Q: What does r2SCAN give for GaSb?
A: The volume per atom is 28.9 Å³ per atom.

Q: What does PBEsol give for NaTaN2 (space group R-3m) (-1.6% biaxial strain in the (11-20) plane)?
A: The volume per atom is 11.4 Å³ per atom.

Task: estimate the PBEsol result for cubic CsCdCl3 (space group Pm-3m) (P = 1.5 GPa).
Answer: volume per atom 27.2 Å³ per atom
When CsCdCl3 (Pm-3m) at ambient pressure is measured, the volume is 28.12 Å³/atom (diffraction).

Q: What does PBEsol give for CsCl-type CaPd (space group Pm-3m)?
A: The volume per atom is 20.8 Å³ per atom.

Task: estimate the optB88-vdW result for LiCuO2 (space group C2/m).
Answer: volume per atom 9.7 Å³ per atom

Q: What does PET-OMat-S (machine-learned potential) give for ZrO2 (space group P42/nmc) (biaxial ε∥ = +2%, (001) plane)?
A: The volume per atom is 11.9 Å³ per atom.
When unstrained ZrO2 (P42/nmc) is measured, the volume is 11.16 Å³/atom (diffraction).

Task: estimate the r2SCAN result for rhombohedral LaGaO3.
Answer: volume per atom 11.8 Å³ per atom
As measured, it has a volume of 11.91 Å³/atom (diffraction).

Task: estimate the PET-MAD-S 1.6 (machine-learned potential) result for 3C-SiC (space group F-43m).
Answer: volume per atom 10.3 Å³ per atom
Experimentally, it has a volume of 10.35 Å³/atom (diffraction).

Q: What does EAM (force field) give for Nb (P = 1.5 GPa)?
A: The volume per atom is 17.9 Å³ per atom.
When Nb (Im-3m) at ambient pressure is measured, the volume is 17.98 Å³/atom (diffraction).

Q: What does rev-vdW-DF2 give for graphite (C) (space group P63/mmc) (P = 8 GPa)?
A: The volume per atom is 7.7 Å³ per atom.
Experimentally, C (P63/mmc) at ambient pressure has a volume of 8.82 Å³/atom (diffraction).

Task: estimate the r2SCAN+rVV10 result for B2NAs (space group P-4m2) (biaxial ε∥ = -1%, (001) plane).
Answer: volume per atom 9.4 Å³ per atom

Q: What does LDA give for YAuO2 (space group P63/mmc)?
A: The volume per atom is 15.7 Å³ per atom.

Task: estimate the AM05 result for KF (space group Fm-3m) (P = 15 GPa).
Answer: volume per atom 14.9 Å³ per atom
In the lab, KF (Fm-3m) at ambient pressure shows a volume of 19.11 Å³/atom (diffraction).

Q: What does r2SCAN give for D022 VAl3 (uniaxial strain ε = +1.5% along [110])?
A: The volume per atom is 14.6 Å³ per atom.

Task: estimate the PBE result for rock-salt HfC (space group Fm-3m).
Answer: volume per atom 12.5 Å³ per atom

Q: What does r2SCAN give for TaSiC2 (space group P-4m2)?
A: The volume per atom is 12.2 Å³ per atom.